First-principles data

gray arsenic / GGA-PBE / lowest q = 0 optical phonon frequency ν_opt (minus sign if imaginary) 178.9 cm⁻¹
ordered In0.5Ga0.25Al0.25Sb (Pmm2) / MACE-MPA-0 (machine-learned potential) / lowest q = 0 optical phonon frequency ν_opt (minus sign if imaginary) 45.45 cm⁻¹
Hg2Mg4Se3Te3 (P3m1) / PET-MAD-S 1.6 (machine-learned potential) / lowest q = 0 optical phonon frequency ν_opt (minus sign if imaginary) 16.89 cm⁻¹
vanadium disulfide, two-dimensional (2D) nanosheet, under an in-plane biaxial strain of +3% / GGA-PBE / lowest q = 0 optical phonon frequency ν_opt (minus sign if imaginary) 182.0 cm⁻¹
Li2PdH4 (I4/mmm) / GGA-PBE / lowest q = 0 optical phonon frequency ν_opt (minus sign if imaginary) 203.5 cm⁻¹ / direction-averaged optical dielectric constant 4.794
α-magnesium / r²SCAN / lowest q = 0 optical phonon frequency ν_opt (minus sign if imaginary) 134.7 cm⁻¹
Sc2GeSiO7 (Cm), using the Y2GeSiO7 cell parameters / GGA-PBEsol / lowest q = 0 optical phonon frequency ν_opt (minus sign if imaginary) 104.1 cm⁻¹ / direction-averaged optical dielectric constant 3.809 / static refractive index n(0) averaged over directions 1.952
Mg6LuSc (P-6m2) / GGA-PBE (remark: doubtful) / lowest q = 0 optical phonon frequency ν_opt (minus sign if imaginary) -298.1 cm⁻¹
FeCoNi2 (Pmmm) / EAM (force field) / lowest q = 0 optical phonon frequency ν_opt (minus sign if imaginary) 105.5 cm⁻¹
titanium orthosilicate (Cmmm), (010) biaxial strain, ε = +0.8% / rigid-ion Morse (force field) / lowest q = 0 optical phonon frequency ν_opt (minus sign if imaginary) -77.29 cm⁻¹
BiNbSe4 (Cmmm) / MACE-MPA-0 (machine-learned potential) / lowest q = 0 optical phonon frequency ν_opt (minus sign if imaginary) -77.14 cm⁻¹
Ta2NbN3 (P-6) / MACE-MPA-0 (machine-learned potential) / lowest q = 0 optical phonon frequency ν_opt (minus sign if imaginary) 80.82 cm⁻¹
Sc2AuZnGe2 (Pmm2) / MACE-MPA-0 (machine-learned potential) / lowest q = 0 optical phonon frequency ν_opt (minus sign if imaginary) 38.24 cm⁻¹
WMoN2 (P-6m2) / PET-MAD-S 1.6 (machine-learned potential) / lowest q = 0 optical phonon frequency ν_opt (minus sign if imaginary) 92.40 cm⁻¹
NbWS4 (Cm) / GFN1-xTB (tight binding) / lowest q = 0 optical phonon frequency ν_opt (minus sign if imaginary) 109.9 cm⁻¹
ordered In0.5Al0.5Sb (I-42d), (001) plane strained biaxially by +3%, remaining dimensions unchanged / GGA-PBEsol / lowest q = 0 optical phonon frequency ν_opt (minus sign if imaginary) 49.64 cm⁻¹
alpha′-Ag3In (Pm-3m) / MACE-MPA-0 (machine-learned potential) / lowest q = 0 optical phonon frequency ν_opt (minus sign if imaginary) 81.97 cm⁻¹
K3Sb2Cl9 (P321) / GGA-PBEsol / lowest q = 0 optical phonon frequency ν_opt (minus sign if imaginary) -50.54 cm⁻¹ / direction-averaged optical dielectric constant 3.418 / static refractive index n(0) averaged over directions 1.849 / birefringence Δn (n_e − n_o) 0.002
NiAs-type nickel antimonide, (0001) biaxial strain, ε = +1% / GGA-PBEsol / lowest q = 0 optical phonon frequency ν_opt (minus sign if imaginary) 125.2 cm⁻¹
ordered Si0.5Ge0.5 (P-6m2) / r²SCAN / lowest q = 0 optical phonon frequency ν_opt (minus sign if imaginary) 79.07 cm⁻¹
γ-CuTi-type TiAg, +1.5% [100] uniaxial strain, lateral dimensions fixed / PET-MAD-S 1.6 (machine-learned potential) / lowest q = 0 optical phonon frequency ν_opt (minus sign if imaginary) 95.70 cm⁻¹
WSnC2 (P3m1) / PET-OMat-S (machine-learned potential) / lowest q = 0 optical phonon frequency ν_opt (minus sign if imaginary) 73.68 cm⁻¹
Ba2SrTi3O9 (Pmm2) / SevenNet-0 (machine-learned potential) / lowest q = 0 optical phonon frequency ν_opt (minus sign if imaginary) -39.01 cm⁻¹
HfWTi2O8 (Pmm2) / GGA-PBEsol / lowest q = 0 optical phonon frequency ν_opt (minus sign if imaginary) 29.05 cm⁻¹
ordered Sr0.5Ca0.5ZrO3 (P4/mmm) / MACE-MPA-0 (machine-learned potential) / lowest q = 0 optical phonon frequency ν_opt (minus sign if imaginary) -144.2 cm⁻¹
NaBiZr2O6 (R3), (10-10) plane strained biaxially by +2%, remaining dimensions unchanged / GGA-PBEsol / lowest q = 0 optical phonon frequency ν_opt (minus sign if imaginary) 95.48 cm⁻¹ / direction-averaged optical dielectric constant 5.153 / static refractive index n(0) averaged over directions 2.270
w-BN (P63mc), -3% uniaxial strain along [11-20], other dimensions held / GGA-PBEsol / lowest q = 0 optical phonon frequency ν_opt (minus sign if imaginary) 468.6 cm⁻¹ / direction-averaged optical dielectric constant 4.631; vs expt.: unstrained BN (F-43m): electronic permittivity = 4.5
Re2Al (I4/mmm) / GGA-PBE / lowest q = 0 optical phonon frequency ν_opt (minus sign if imaginary) 203.3 cm⁻¹
ordered Ge0.5Si0.5C (P3m1) / r²SCAN / lowest q = 0 optical phonon frequency ν_opt (minus sign if imaginary) 214.0 cm⁻¹
KZrPBr2 (P-6m2) / GGA-PBEsol / lowest q = 0 optical phonon frequency ν_opt (minus sign if imaginary) 59.21 cm⁻¹
NaLaZr2O6 (Imm2), (001) biaxial strain, ε = +3.6% / r²SCAN / lowest q = 0 optical phonon frequency ν_opt (minus sign if imaginary) -36.55 cm⁻¹
SrCaAsBr (P4/mmm) / PET-MAD-S 1.6 (machine-learned potential) / lowest q = 0 optical phonon frequency ν_opt (minus sign if imaginary) 76.74 cm⁻¹